First-principles data

| Compound | Space group | Case | Theory | Remark | Result | measured |
|---|---|---|---|---|---|---|
| Pt₃YGe | P4mm | - | rev-vdW-DF2 | - | bulk elastic modulus 127 GPa | - |
| Cr2Hf2C3 | R3m | - | PBEsol | - | V/N 11.2 Å^3/atom | - |
| Mo₄Ti₅ | P3̄m1 | +1.2% (101̄0) biaxial strain | r2SCAN+SOC | - | density of electronic states g(E) within roughly 0.2 eV on either side of the Fermi level 1.126 states/eV per atom | - |
| SnZrMoSe₆ | P312 | - | r2SCAN+rVV10 | - | V/N 24.5 Å^3/atom | - |
| Ga₂PbTe₄ | Cccm | - | PBEsol | - | harmonic mean of the directional hole effective masses 0.401 m0 | - |
| ReCoIn | I4mm | on the lattice of MnCoIn | HSE06 | - | density of electronic states g(E) within roughly 0.2 eV on either side of the Fermi level 0.779 states/eV per atom; Fermi-surface average of v_F 3.478 10⁵ m/s | - |
| Sc2GeAt2 | R-3m | - | HSE06+D3(BJ) | doubtful: it includes the strain energy of another functional's geometry | formation energy from the elements -1.30 eV atom⁻¹ | - |
| V₅S₈ | C2/m | +1.5% equibiaxial strain in (100), other strain components zero | PBEsol | - | density of electronic states g(E) within roughly 0.4 eV on either side of the Fermi level 0.712 states/eV per atom; spin polarization ratio near the Fermi energy 17.85 %; largest atomic spin magnetic moment 1.434 μ_B; strain energy 4.274 meV atom⁻¹; average in-plane stress (tensile positive) 3.127 GPa | unstrained V5S8 (C2/m): ordered moment = 1.5 μB (for V, neutron diffraction) |
| In₂Co | Fddd | - | r²SCAN | - | V/N 18.0 Å^3/atom | volume = 18.46 Å³/atom (diffraction) |
| L12 CrPd3 | Pm-3m | +1.6% biaxial strain in the (001) plane | MACE-MPA-0 (machine-learned potential) | - | V/N 15.3 Å^3/atom | - |
| Ga₃Ni₄Cd | R3̄m | - | MACE-MPA-0 (machine-learned potential) | - | shear modulus (VRH average) 29.23 GPa; VRH-averaged elastic modulus E 81.57 GPa; elastic modulus C11 211.8 GPa; elastic modulus C12 108.7 GPa; elastic modulus C13 101.6 GPa; elastic modulus C33 146.6 GPa | - |
| Nb2Co2SiGe | P-4m2 | - | WC | - | theoretical band-gap energy 0.93 eV | - |
| KCsGe₂H₆ | Pm | - | PET-OMat-S (machine-learned potential) | - | formation energy from the elements -0.16 eV atom⁻¹ | - |
| Co₃Si | P6₃/mmc | +3% axial strain in the [0001] direction | PBEsol | - | V/N 10.3 Å^3/atom | - |
| GeH₂Br₂ | C2/m | at the lattice parameters of GeH₂Cl₂ | HSE06 | - | theoretical min. direct gap 3.394 eV | - |
| MgPbSSe | Cm | - | HSE06 | - | theoretical band-gap energy 1.26 eV | - |